DFT-HSE06 run on Li₂S₃Sn (C2/c), neutral S self-interstitial (Sᵢ), 24-atom host supercell finished: calculated largest spacing between adjacent energy levels near the Fermi level = 1.883 eV, calculated highest occupied to lowest unoccupied eigenvalue gap = 1.883 eV [measured: undoped Li2S3Sn (C2/c): band gap = 2.38 eV]